First-principles data

Formula & Space group & System & Functional & Remark & Result & expt. \\
\hline
CrCuCl₃Br & P1 & - & r2SCANh & not the ground state & magnetic moment per atom 0.0 μB/atom & - \\
gamma-SnCu₃ & - & at 16 gigapascals & LDA & - & computed electronic band gap 0.0 eV & SnCu3 (phase not stated) at ambient pressure: band gap = 0 eV (a metal, no gap) \\
AuPd₂Te₆ & P3̄1m & - & r2SCAN & - & average volume per atom 25 Å³/atom & - \\
AlW₅Ti₆ & Immm & uniaxial strain ε = -1.5% along [100] & PBEsol & - & N(E) within ~0.4 eV of EF 1.130 states/eV per atom; strain energy per atom 1.916 meV per atom; uniaxial normal stress (compression negative) -1.926 GPa & - \\
H₂Mg₂O₃ & P3̄m1 & - & rev-vdW-DF2 & - & K0 64 GPa & - \\
Nb3Au & Pm-3n & -3.6% biaxial strain in the (001) plane & r2SCAN & - & mass density 11.69 g/cm3; average nearest-neighbor distance ⟨dNN⟩ 2.606 Å; shortest Au nearest-neighbour distance 2.821 Å; longest Au bond length in the first coordination shell 2.946 Å; strain along the (001) plane normal 2.631 % & - \\
FeGaO3 & P63/mmc & spins parallel & HSE06 & - & magnetic moment per atom 1.0 μB/atom & FeGaO3 (orthorhombic Pc2_1n, Pna21): saturation moment per atom = 0.09 μB (ceramic, 5 K, vibrating sample magnetometry) \\
GaCo₆MgC₂ & Fm3̄m & non-spin-polarized & r2SCAN-L & - & N(E) within ~0.2 eV of EF 0.818 states/eV per atom & - \\
TlAlAg₂S₄ & I4̄ & - & PET-OMat-S (machine-learned potential) & - & C44 22.25 GPa; Voigt-Reuss-Hill Poisson ratio ν_VRH 0.363; vL (polycrystal) 3.882 km s⁻¹; speed of sound (shear waves, polycrystal) 1.802 km s⁻¹; Debye temperature (elastic) 209.6 K & - \\
C₁₀H₈N₂S₂ & P2₁/c & at 4 gigapascals & r2SCAN+D3(BJ) & doubtful & electron band mass 1.05 m₀ & - \\
skippenite (Bi₂Se₂Te) & R3̄m & uniaxial strain ε = +3.6% along [0001] & BEEF-vdW & - & average volume per atom 35 Å³/atom & unstrained Bi2Se2Te (R-3m): volume = 29.43 Å³/atom (diffraction) \\
Ga₂AlAg₃S₆ & P31c & +2.4% axial strain along [112̄0] at fixed cross-section & PBEsol & - & electron band mass 0.34 m₀ & - \\
Sb₄Se₂S₃ & C2/c & - & HSE06+D3(BJ) & doubtful & extinction coefficient at 589 nm 0.608 & - \\
CuPt₄CoRu₂ & P4/mmm & biaxially strained by -0.5% in the (001) plane & PBEsol & - & unit-cell parameter a 3.769 Å; c 7.679 Å; mass density 16.82 g/cm3; average nearest-neighbor distance ⟨dNN⟩ 2.665 Å; shortest Co nearest-neighbour distance 2.665 Å; longest Co bond length in the first coordination shell 2.675 Å & - \\
Cu₂LaSrGe₁₂ & I4/mmm & biaxially strained by +1% in the (100) plane & GAM & - & N(E) within ~0.4 eV of EF 0.446 states/eV per atom & - \\
TaMo₄N₄ & I4/m & - & optB88-vdW & doubtful: it includes the strain energy of another functional's geometry & formation enthalpy -0.6 eV atom⁻¹ & - \\